In experiments on Ag2Se (P212121), the volume is 19.86 Å³/atom (290 K, diffraction). PET-OMAD-S (machine-learned potential) gives Ag2Se [P212121] a cell volume per atom of 19 A^3/atom.

vdW-DF-cx predicts that Sr2Ir2AlSi [P4mm] (-1.5% biaxial strain parallel to (001)) has a cell volume per atom of 22 A^3/atom.

GGA-PBEsol predicts that Y2ZnGeO6 [R-3] has a cell volume per atom of 11 A^3/atom.

HSE12 predicts that Ni2As [Fm-3m] has a cell volume per atom of 13 A^3/atom.

In experiments on MgGeO3 (R-3), the volume is 9.67 Å³/atom (diffraction). PET-OMAD-S (machine-learned potential) gives ilmenite-type magnesium metagermanate a cell volume per atom of 10 A^3/atom.

HSE06+D3(BJ) gives ordered In0.75Ga0.25Se0.75S0.25 [R3m] a cell volume per atom of 26 A^3/atom.

PET-OMat-S (machine-learned potential) gives Mo3As [Pm-3n] a cell volume per atom of 15 A^3/atom.

DFT-LDA gives LiTlBr2 [Cmcm] a cell volume per atom of 27 A^3/atom.

DFT-LDA gives AgGaSSe [I2_12_12_1] a cell volume per atom of 22 A^3/atom.

HSE06+D3(BJ) predicts that 2H-NbS2 [P63/mmc] has a cell volume per atom of 18 A^3/atom.

r²SCAN gives BeCd4S2Se3 [Imm2] a cell volume per atom of 25 A^3/atom.

HSE predicts that LaOsSi3 [I4mm] (-3% biaxial strain in the (001) plane) has a cell volume per atom of 17 A^3/atom.

optB88-vdW predicts that NiAgIn [F-43m] has a cell volume per atom of 19 A^3/atom.

rVV10 predicts that ordered TiS0.5Se1.5 [C2/m] has a cell volume per atom of 22 A^3/atom.

PET-OMat-S (machine-learned potential) gives ordered NbAs0.25P0.75 [C2] (+0.75% biaxial strain parallel to (001)) a cell volume per atom of 17 A^3/atom.

MS1 predicts that Li2TaBiO6 [R3] (+1% biaxial strain parallel to (0001)) has a cell volume per atom of 11 A^3/atom.